Calculated properties

[r²SCAN] AlGeMn4Sn (C2/m, No. 12) (remark: the magnetic order is undecided): maximum on-site magnetic moment = 4.01 Bohr magnetons, J_s = 0.00 T, abs(P(E_F)) = 0.00 %, min(E_non-FM) − E_FM = -47 meV per magnetic atom
[HSE06] GaO4Ru (I41md, No. 109): mean altermagnetic spin-splitting energy calculated with the HSE06 hybrid functional = 0.121 eV
[r2SCAN+rVV10] GeHgSb2 (Cmmm, No. 65): calculated band gap = 0.0 eV
[r2SCAN+rVV10] La3MoS6 (Pmc21, No. 26): E_form = -2.1 eV per atom
[r²SCAN] GaN4ScZnZr (Pc, No. 7): mass density = 5.16 g/cm³, decomposition energy ΔE_d (compound minus competing phases) = 128 meV per atom, cohesion energy = 5.29 eV per atom
[r2SCAN+U] Gd2Ni2O5 (Pbam, No. 55): calculated smallest direct band-gap energy E_g,dir = 2.46 eV
[r2SCAN+U+rVV10] BiO5Ti2 (P-1, No. 2): mass density = 6.14 g/cm³, decomposition energy ΔE_d (compound minus competing phases) = 53 meV per atom, DOS at E_F = 0.03 per eV per atom
[r²SCAN] HgPt (C2/m, No. 12), (5 1 0) surface: E_surf = 0.9 J/m^2
[r2SCAN+rVV10] O7SbVZr (P42/mmc, No. 131): E_form = -2.3 eV per atom
[r²SCAN] As2Be3 (Ia-3, No. 206): magnetic moment = 0.0 Bohr magnetons per atom
[r2SCAN+U+rVV10] MnO6SnZn2 (P1, No. 1): volume = 11 Å³/atom
[r2SCAN+U] Ni3O4 (Cmmm): maximum on-site magnetic moment = 1.66 Bohr magnetons, J_s = 0.00 T, min(E_non-FM) − E_FM = -105.4 meV per magnetic atom
[RPBE against the same mixture relaxed again] Ba3CS (P-1, No. 2), compare: mixture: RPBE energy relative to the mixture of competing phases = 17 meV per atom
[r²SCAN] Sr6C (C2/m): E_form = 0.0 eV per atom
[r²SCAN] Ag2FeMg (Pmma, No. 51) (remark: the magnetic order is undecided): maximum on-site magnetic moment = 3.04 Bohr magnetons, J_s = 0.49 T, abs(P(E_F)) = 28 %, min(E_non-FM) − E_FM = 0.0 meV per magnetic atom
[r2SCAN+U] NbNi2O5 (I4mm, No. 107): maximum on-site magnetic moment = 1.45 Bohr magnetons, J_s = 0.00 T, abs(P(E_F)) = 0.00 %, min(E_non-FM) − E_FM = -7 meV per magnetic atom
[r2SCAN+rVV10] CaO3Pt (Cmcm, No. 63): modulus of elasticity in shear = 83 GPa, Young's modulus (Y) = 215 GPa
[r²SCAN] In2Ti5W3 (Pmmm, No. 47): volume = 17 Å³/atom
[r²SCAN] Zr6FeAl2 (P-62m): volume = 20 Å³/atom [experimental value: volume 20.29 Å³/atom (diffraction)]
[r2SCAN+D4] S (R-3, No. 148): E_form = 0.0 eV per atom [experimental value: S (monoclinic, P21/c): formation enthalpy 0.3 kJ/mol (relative to orthorhombic S)]
[r²SCAN] O9Ru3Sr (P-3m1, No. 164): maximum on-site magnetic moment = 1.07 Bohr magnetons, J_s = 0.00 T, abs(P(E_F)) = 0.00 %, min(E_non-FM) − E_FM = -151 meV per magnetic atom
[r2SCAN+rVV10] ScTe3Y (Pnma, No. 62): E_form = -1.5 eV per atom
[r2SCAN+U] CrO4W (I41md, No. 109): E_form = -2.3 eV per atom
[r2SCAN+rVV10] Sc2Te2S (R-3m): E_form = -1.6 eV per atom
[r2SCAN+U+rVV10] CaCuO2 (Cmmm): E_form = -2.0 eV per atom
[r2SCAN+rVV10] Ni2WO5 (P-1): calculated smallest direct band-gap energy E_g,dir = 2.00 eV
[r2SCAN+U] BaO4Ti2 (Amm2, No. 38): maximum on-site magnetic moment = 0.67 Bohr magnetons, J_s = 0.00 T, min(E_non-FM) − E_FM = -48 meV per magnetic atom
[r2SCAN+rVV10] Mg2Sc2Te5 (P-1, No. 2): E_form = -1.2 eV per atom
[r²SCAN] Al4Mg2N8SiZr (P1, No. 1): magnetic moment = 0.0 Bohr magnetons per atom
[r²SCAN] Mn3Nb12W (Fm-3, No. 202): maximum on-site magnetic moment = 3.54 Bohr magnetons, J_s = 0.27 T, abs(P(E_F)) = 6 %, min(E_non-FM) − E_FM = 15 meV per magnetic atom
[r2SCAN+rVV10] AsCdGaO (P63mc, No. 186): volume = 18 Å³/atom
[r²SCAN] Al3Fe2Pd (Pmmm, No. 47): volume = 13 Å³/atom